DFT results

* purple plague (AuAl2) (space group Fm-3m), Mg substituting for Al, 12.5% Mg: HSE06 (remark: doubtful) density of states within about 0.4 eV of the Fermi level 0.334 states/eV per atom
* K2Mo3As3 (space group P-6m2, hexagonal): r2SCAN+SOC density of states within about 0.4 eV of the Fermi level 0.487 states/eV per atom
* Hf5Ru6Sn (space group Immm), (001) surface, 20.4 Å film: r2SCAN work function 4.43 eV
* ZrAuGe2 (space group P4/nmm), (101) surface, 14.4 Å film: r2SCAN (remark: doubtful: it includes the strain energy of another functional's geometry) surface energy 1.28 J/m2
* Mg2Pt2ZnIn (space group P-4m2): HISS volume 19.9 Å³/atom
* Ta2W3MoN6 (space group P3m1, trigonal), neutral point defect V_N (next to 3 Mo and 1 W), cell size N_atoms = 48: OFR2 density of states within about 0.4 eV of the Fermi level 0.566 states/eV per atom
* WCrMn4 (space group F-43m), Cu substituting for Cr, 1 in 4: HSE06 (remark: doubtful: it includes the strain energy of another functional's geometry) substitution energy -9.61 eV
* Pb3Zn2S2Te3 (space group Cm), (010) surface, 8.2 Å film: HISS+SOC ionization potential 5.42 eV
* U2Pt2In (space group P4/mbm), (100) surface, 7.7 Å film: r2SCAN (remark: not the ground state) magnetic moment 1.07 μB/atom
* TbNiAl2 (space group Cmcm, orthorhombic): PBEsol magnetic moment 1.55 μB/atom [experiment: saturation moment per atom = 1.755 μB (polycrystal, 2 K, isothermal magnetization)]
* Ir4CuPd3 (space group C222, orthorhombic): r2SCAN density of states within about 0.4 eV of the Fermi level 0.958 states/eV per atom, shear modulus (Hill average) 117.6 GPa, Young's modulus (Hill average) 309.2 GPa, energy of mixing from IrCu and IrPd in the I41/amd structure -13.99 meV/atom, Poisson's ratio (Hill average) 0.315, longitudinal speed of sound in a polycrystal 5.061 km/s
* CaSn2S5 (space group Pmmn, orthorhombic), atomically thin sheet, number of layers: 1: HISS calculated smallest direct gap 2.893 eV, hole mass (harmonic mean over directions) 0.634 m_e
* K3Ag3As2 (space group R-3m, rhombohedral): PBEsol+D3 hole mass (harmonic mean over directions) 0.399 m_e
* HfZrS2Se2 (space group Pm), sheet, 2 layers: r2SCAN+D3(BJ) cleavage energy 0.36 J/m2
* Cd3Zn2SSe4 (space group R3m, rhombohedral), (11-20)-oriented surface, 8.3-Å-thick slab: r2SCAN+D4 ionization potential 6.03 eV
* Sc4BBr3Cl2 (space group C2/m, monoclinic), (010)-oriented surface, 7.2-Å-thick slab: r2SCAN+SOC work function 2.78 eV